DFT results

Crystal & Symmetry & System & Theory & Remark & Result & measured \\
\hline
rhombohedral KNbO3 & R3m & - & mBJ & doubtful & m_h* (harmonic average over directions) 2.071 m_0 & - \\
Ta3NbMo2 & No. 123 & - & SG4 & - & near-Fermi-level density of states (DOS, window half-width ≈ 0.4 eV) 0.995 states/eV per atom & - \\
VWGeSi3(010) slab & No. 38 & slab thickness = 4.5 Å & DFT-r2SCAN & doubtful: the cells may be in different spin or electronic states, so their differences needn't come from the stated change & near-Fermi-level density of states (DOS, window half-width ≈ 0.2 eV) 0.885 states/eV per atom & - \\
Ge6Si3C & No. 8 & bismuth-on-germanium substitution (Bi_Ge) (site 3 of 6), 1 out of 18 & r2SCAN+SOC & doubtful: it includes the strain energy of another functional's geometry & substitution energy 2.07 eV & - \\
BaInSb(001) slab & No. 62 & slab thickness = 9.9 Å & DFT-PBEsol & doubtful & work function φ 3.65 eV & - \\
Sc4PdAg3 & No. 123 & - & DFT-r2SCAN & - & a-axis length 3.366 Å; unit cell dimension c 13.69 Å; density ρ 6.531 g/cm^3; average distance from each atom to its closest neighbor 2.916 Å; separation of the closest pair of atoms 2.870 Å & - \\
Y3Zn2Al3 & No. 63 & - & optB88-vdW & - & near-Fermi-level density of states (DOS, window half-width ≈ 0.4 eV) 0.705 states/eV per atom & - \\
LaAu & Pnma & (001) surface, 5.9 Å film & DFT-PBEsol & - & surface energy per unit area 1.09 J/m² & - \\
Y4N2STe2 & No. 12 & - & DFT-r2SCAN & - & m_h* (harmonic average over directions) 0.385 m_0 & - \\
TaWSe3Te & No. 156 & - & DFT-HSE06 & - & near-Fermi-level density of states (DOS, window half-width ≈ 0.4 eV) 0.326 states/eV per atom & - \\
Pt2Sn3 & No. 194 & gallium-on-tin substitution (Ga_Sn) (10-fold site), dopant: Ga, 4.17% & DFT-PBEsol & doubtful: differences from other cells or methods may come from unequal k-meshes, smearings or other settings & near-Fermi-level density of states (DOS, window half-width ≈ 0.4 eV) 0.321 states/eV per atom & - \\
AuZn5(10-10) slab & No. 189 & slab thickness = 12.4 Å & DFT-r2SCAN & - & near-Fermi-level density of states (DOS, window half-width ≈ 0.2 eV) 0.219 states/eV per atom & - \\
Ca2YAg(110) slab & No. 99 & slab thickness = 12.9 Å & r2SCAN+SOC & - & work function φ 2.93 eV & - \\
FeCoNi3 & No. 160 & - & DFT-PBEsol & - & lowest ω_opt(Γ) (< 0 if imaginary) 92.15 cm^-1 & - \\
Ag2B2SSe3 & No. 5 & - & PBEsol+D3(BJ) & doubtful & m_h* (harmonic average over directions) 0.723 m_0 & - \\
Cu3AsS4 & I-42m & - & r2SCAN+D3(BJ)-ATM & - & near-Fermi-level density of states (DOS, window half-width ≈ 0.4 eV) 0.165 states/eV per atom & - \\
CoTi2Se4 & - & (110) thin film, approximately 10 Å thick, with S on the outermost Se sites & DFT-r2SCAN & - & calculated VBM–CBM gap 0.00 eV & - \\
PtAu(001) slab & No. 129 & slab thickness = 8.1 Å & DFT-r2SCAN & - & near-Fermi-level density of states (DOS, window half-width ≈ 0.2 eV) 1.053 states/eV per atom & - \\
Zn4SSe3(010) slab & No. 8 & slab thickness = 3.9 Å & BEEF-vdW & - & ionisation energy 6.15 eV & - \\
TiNbMnRu(110) slab & No. 216 & slab thickness = 6.5 Å & DFT (LDA) & - & magnetic moment 0.34 Bohr magnetons per atom & - \\
La2Sb & P4/nmm & - & v2-sregTM & - & near-Fermi-level density of states (DOS, window half-width ≈ 0.2 eV) 1.145 states/eV per atom & - \\
NiGe4 & P4/nbm & (101) surface, 5.7 Å film & N12 & - & near-Fermi-level density of states (DOS, window half-width ≈ 0.2 eV) 0.407 states/eV per atom & - \\
Ba2AgGa3 & Fmmm & Rb substituting for Ba (next to 2 Ag and 10 Ga), 1 in 8 & PET-MAD-S 1.6 (machine-learned potential) & - & substitution energy 1.60 eV & - \\
RbLiRhF6(11-20) slab & No. 149 & slab thickness = 10.5 Å & r2SCAN+rVV10 & - & magnetic moment 0.11 Bohr magnetons per atom & - \\
Ba4Ir3RhSb4F4 & No. 121 & - & PET-MAD-S 1.6 (machine-learned potential) & - & mean atomic volume 22.7 Å^3/atom & - \\
VF3 & No. 221 & neutral vanadium self-interstitial, F-rich environment, 32 atoms per supercell & r2SCAN+D3(BJ) & - & formation energy E_f 14.18 eV & - \\
Cd5ZnSe6(10-10) slab & No. 157 & slab thickness = 19.1 Å & DFT-HSE06 & - & calculated smallest valence-to-conduction band gap at the same k-point 2.022 eV & - \\
RbTiSe2 & - & (001) film, about 8 Å thick (on the ordered crystal's own axes), with Te for the outermost Se & DFT-PBEsol & - & conduction band minimum below the vacuum level 4.04 eV & - \\
Pt3Ge & No. 12 & - & DFT-r2SCAN & - & near-Fermi-level density of states (DOS, window half-width ≈ 0.4 eV) 0.327 states/eV per atom & - \\
LiCN & No. 62 & - & DFT-HSE06 & - & a-axis length 8.593 Å; lattice parameter b 3.685 Å; unit cell dimension c 6.797 Å; density ρ 1.017 g/cm^3; average distance from each atom to its closest neighbor 1.461 Å; separation of the closest pair of atoms 1.164 Å & a = 8.73, b = 3.73, c = 6.52 Å (diffraction, on the paper's own axes), density 1.0755 g/cm³ (orthorhombic) \\
Cd6SSe2Te3 & No. 25 & neutral tellurium-on-selenium antisite defect (Te_Se), 24 atoms per supercell, pure elements as reference & DFT-r2SCAN & - & formation energy E_f 0.39 eV & - \\
TaVW4Mo2 & No. 115 & - & r2SCAN+rVV10 & - & near-Fermi-level density of states (DOS, window half-width ≈ 0.4 eV) 0.429 states/eV per atom & - \\